Computed values

Crystal	Space group	System	Functional	Remark	Result	experiment
Co3GaSc2	P-3m1	-	r²SCAN	-	bulk modulus 111 GPa	-
MgMoO3(121)	P-1	-	r²SCAN	-	surface energy 1.30 J/m2	-
2H-BaNiO3	P63/mmc	start: r²SCAN	GW (G₀W₀@r2SCAN)	-	calculated band gap 2.91 eV	-
O3TeZr2	P4/nmm	-	HSE06	-	calculated least direct gap 1.81 eV	-
Be4Si2Ti3W3	Amm2	-	r²SCAN	-	shear modulus 136 GPa; Young's modulus 332 GPa	-
S2Se2SnSr3	Cm	-	r2SCAN+rVV10	-	formation energy -1.94 eV/atom	-
Fe2CoNiPt2	Fdd2	neutral Fe vacancy, Fe-rich	r²SCAN	-	formation energy 1.82 eV	-
Co7CuMo8O48Sr16	P-1	-	r2SCAN+U	-	density 5.72 g/cm³; energy above competing phases 6 meV/atom	-
MgN2Ti(010)	Pmc21	-	r²SCAN	-	surface energy 1.09 J/m2	-
Al16Gd8La8O47	Pm	-	r²SCAN	the magnetic order is undecided	largest atomic moment 6.91 μB; magnetisation 0.77 T; lead of parallel spins over the best other order 0.0 meV per magnetic atom	-
2H-NbTe2	-	no spin	r2SCAN+rVV10	-	volume 26.7 Å³/atom	NbTe2 (C2/m): volume 26.20 Å³/atom (diffraction)
MoN2Zn	P63mc	-	r²SCAN	-	volume 10.4 Å³/atom	-
AgGaSi3H2Cl3	P-1	-	HSE06	-	calculated least direct gap 3.03 eV	-
Ba23F24HfN8	Cm	-	r2SCANh	-	calculated band gap 1.32 eV	-
C6CeTh2	C2/c	-	r²SCAN	the magnetic order is undecided	magnetic moment 0.06 μB/atom	-
OP2Sr3	P4/mbm	-	r²SCAN	-	shear modulus 39 GPa; Young's modulus 96 GPa	-
Rh3Y(11-24)	P63/mmc	-	r²SCAN	-	work function 4.09 eV	-
AcClO4W	P21/c	-	r²SCAN	-	calculated least direct gap 4.26 eV	-
AsGe8Te	Cmc21	-	HSE06	-	calculated band gap 0.87 eV	-
La4N2S3	Pnnm	-	HSE06	-	calculated band gap 1.95 eV	-
Ba2BeO3	C2/m	-	r²SCAN	-	density 5.34 g/cm³; energy above competing phases 92 meV/atom; cohesive energy 5.52 eV/atom	-
C8GeNb4Sc4Zr2	P2/m	-	r²SCAN	-	formation energy -0.78 eV/atom	-
C18Nb6O2Zr13	R-3m	-	r²SCAN	-	energy above competing phases 29 meV/atom; cohesive energy 7.64 eV/atom; states at Fermi level 0.24 per eV per atom	-
RbSn2CN3H6Br6	R3	-	r2SCAN+rVV10	-	density 3.42 g/cm³; energy above competing phases 36 meV/atom; cohesive energy 3.48 eV/atom	-
K2Ge2O5	P21/c	-	HSE06	-	calculated band gap 4.94 eV	-
4H-AsGa	P63mc	H interstitial	LDA	-	binding energy of one added H atom -1.46 eV; volume that one added H atom takes up 4.3 Å³; change of the cell's net moment with one H atom added 0.00 μB	-
CdCuS3Sc	R3m	-	r²SCAN	-	bulk modulus 75 GPa	-
Sc2Si3(151)	Cmcm	-	r²SCAN	-	surface energy 0.98 J/m2	-
Ba10O(PO4)6	P-6	-	r²SCAN	-	density 4.65 g/cm³; energy above competing phases 21 meV/atom; cohesive energy 5.84 eV/atom	-
C3N6Nb7	P-31m	rich: N	r²SCAN	-	surface energy of the lowest termination of the easiest face at the N-rich limit 1.14 J/m²; work function of the lowest termination of the easiest face at the N-rich limit 4.95 eV	-
Cu17NiP9(411)	I-4m2	no spin	r²SCAN	-	surface energy 0.97 J/m2	-
HgCdSeS	I212121	-	r2SCAN+rVV10	-	volume 26.9 Å³/atom	-